Computed values

Within DFT-LDA, cubic MgPdNiIn in F4̄3m, #216 is found to have an electronic DOS in a window of about ±0.2 eV centered on the Fermi energy of 0.467 states/eV per atom and a Fermi-surface average of vF of 7.443 10⁵ m/s.
Pt4Cu3Sn in I4/mmm was studied in GGA-PBEsol, where its computed electronic band gap equals 0.00 eV.
trigonal BaZn₂As₂ in P3̄m1, #164 was studied in HSE06 hybrid DFT, where its computed electronic band gap equals 0.64 eV. Measurements on BaZn2As2 (tetragonal ThCr2Si2-type (beta), I4/mmm) find a band gap of 0.23 eV (ceramic, four-probe dc conductivity).
monoclinic La₂Ru₂CPb₂ in C2/m, #12 (under an applied pressure of 0.5 GPa) was studied in GGA-PBEsol, where its electronic DOS in a window of about ±0.2 eV centered on the Fermi energy equals 0.577 states/eV per atom.
orthorhombic SnSe₂ in Pbca, #61 was studied in BEEF-vdW (remark: doubtful), where its volume per atom equals 31.3 Å^3/atom. In the lab, SnSe2 (P-3m1) shows a volume of 25.73 Å³/atom (diffraction).
Within HSE06+D3(BJ), triclinic C₁₂H₁₂Cl₄AgN₂ in P1̄, #2 (remark: doubtful: it includes the strain energy of another functional's geometry) is found to have a ΔEf of -0.17 eV/atom.
Within BKS (force field), SiO2 in Ia-3d (+1.5% biaxial strain in the (111) plane, other dimensions held) is found to have a strain energy per atom of 6.067 meV/atom and an average in-plane normal stress (+ tensile, − compressive) of 3.618 GPa.
Cr₂GaN MAX phase was studied in OFR2, where its electronic DOS in a window of about ±0.2 eV centered on the Fermi energy equals 0.611 states/eV per atom, its spin polarisation of the electronic states near the Fermi level equals 28.85 % and its largest single-site spin moment (m_max) equals 2.267 μ_B. Experimentally, it has an ordered moment of 1.56 μB (for Cr, 6 K, neutron powder diffraction).